r2SCAN run on Ga4Se3S, sheet finished: conduction-band effective mass = 0.25 m0
r2SCAN run on Al3As2Sb [P3m1, trigonal], (10-10) in-plane biaxial strain of +1% finished: reciprocal of the direction-averaged inverse hole effective mass = 0.255 m0, strain-induced change in total energy = 2.158 meV per atom, average of the two in-plane principal stresses (tension taken as positive) = 1.367 GPa
PBEsol run on EuB6 [Pm-3m, cubic] finished: largest single-site spin moment (m_max) = 6.633 μ_B
PET-MAD-S 1.6+D3(BJ) (machine-learned potential) run on HfPI [P3m1, trigonal] (remark: without LO-TO splitting) finished: ω_max(Γ) = 300 cm^-1
rigid-ion Morse (force field) run on ordered Sn0.5Si0.5O2 [Cmmm, orthorhombic], (010) in-plane biaxial strain of +3% finished: strain-induced change in total energy = 35.90 meV per atom, average of the two in-plane principal stresses (tension taken as positive) = 17.85 GPa
LDA run on GeBi2Sb2Te7 [P-3m1, trigonal] finished: wavenumber of the lowest-lying optical phonon at the Brillouin zone centre (negative if imaginary) = 18.75 cm^-1
PBE+D3(BJ) run on PdS2 [Pbca, orthorhombic], (001) in-plane biaxial strain of -2.4% finished: average of the two in-plane principal stresses (tension taken as positive) = -4.226 GPa
HSE06@PBE run on BaPbZr2O6 [Amm2, orthorhombic] finished: computed minimum direct band gap = 4.950 eV
revPBE run on Mg4HfN4 [P-43m, cubic] finished: conduction-band effective mass = 0.38 m0
PBEsol run on delafossite CuInO2 finished: D_calc = 6.380 g/cm³, average nearest-neighbor distance ⟨dNN⟩ = 1.915 angstrom, a = 3.310 angstrom, c = 17.31 angstrom; vs experimental value: a = 3.29, c = 17.39 Å (3-layer polytype, powder)
MACE-MPA-0 (machine-learned potential) run on ordered PbSe0.5Te0.5 [P4mm, tetragonal] finished: atomic volume = 33 A^3/atom
r2SCAN run on ordered Ga0.875Al0.125N [Cm, monoclinic] finished: conduction-band effective mass = 0.20 m0
PBE+U run on CdFe4O7 [C2/c, monoclinic] finished: largest single-site spin moment (m_max) = 4.200 μ_B
PBEsol run on Al2S3 [Cc] finished: wavenumber of the lowest-lying optical phonon at the Brillouin zone centre (negative if imaginary) = 71.40 cm^-1, mean clamped-ion dielectric constant = 5.134, n_avg (long-wavelength limit, mean over directions) = 2.266
PBE run on La2WMoN6 [Pmm2], at 5 GPa finished: longest Mo bond length in the first coordination shell = 1.783 angstrom, ΔV/V = -6.847 %
MACE-MPA-0 (machine-learned potential) run on Ti2Co2NiSi4 [P3m1], +1.5% biaxial strain in the (11-20) plane finished: strain-induced change in total energy = 3.959 meV per atom, average of the two in-plane principal stresses (tension taken as positive) = 2.934 GPa